Computed values

HISS gives PdIn2 [Fm-3m] a DOS within ~0.2 eV of EF of 0.312 states/eV per atom, an average band velocity magnitude at EF of 14.24 10⁵ m/s, a VRH shear modulus G of 27.54 GPa, a Young's modulus (Voigt–Reuss–Hill average) of 75.01 GPa, an elastic stiffness constant C11 of 125.2 GPa and an elastic stiffness constant C12 of 73.29 GPa.
DFT-PBEsol gives Ca8SnGeP2 [I4/mmm] (at 1 GPa) a frequency of the lowest Γ-point optical mode (negative values denote imaginary frequencies) of 82.24 cm⁻¹.
DFT-HSE06 predicts that BaNiCl6 [R-3m] has a theoretical energy gap of 1.39 eV.
DFT-HSE06 predicts that Mg6CuAl [Amm2] has an average volume per atom of 20.0 Å3/atom.
In the lab, unstrained CuInS2 (I-42d) shows a highest zone-centre phonon of 328 cm⁻¹ (infrared spectroscopy). DFT-PBEsol gives CuAu-ordered copper indium sulfide (+1% biaxial strain in the (001) plane, other dimensions held) (remark: without LO-TO splitting) a highest phonon wavenumber at q = 0 (without LO–TO splitting) of 294 cm⁻¹.
PET-OMAD-S+D3(BJ) (machine-learned potential) gives AuCuAl2Te4 [I-42m] an elastic stiffness constant C44 of 17.31 GPa, a Poisson's ratio νH in the Hill approximation of 0.398, a longitudinal sound velocity vl (polycrystalline) of 3.569 km s⁻¹, a S-wave velocity of the polycrystalline material of 1.470 km s⁻¹ and a Debye temperature derived from elastic moduli of 164.6 K.
SevenNet-0 (machine-learned potential) predicts that Sc2RuNi [P4/mmm] has an elastic stiffness constant C44 of 20.99 GPa, a Poisson's ratio νH in the Hill approximation of 0.416, a longitudinal sound velocity vl (polycrystalline) of 4.876 km s⁻¹, a S-wave velocity of the polycrystalline material of 1.846 km s⁻¹ and a Debye temperature derived from elastic moduli of 245.7 K.
TASK gives B2 ruthenium aluminide (-2.4% uniaxial strain along [001]) a resistivity–mean free path product in the basal plane of 5.721 10⁻¹⁶ Ω m² and a ρ × λ parallel to the c axis of 5.186 10⁻¹⁶ Ω m².